DFT results

| Compound | Space group | Theory | Average volume per atom [A^3/atom] | measured |
|---|---|---|---|---|
| triclinic Pr₅C₂Cl₉ | P-1, triclinic | r²SCAN+rVV10 | 23.8 | volume 23.61 Å³/atom (diffraction) |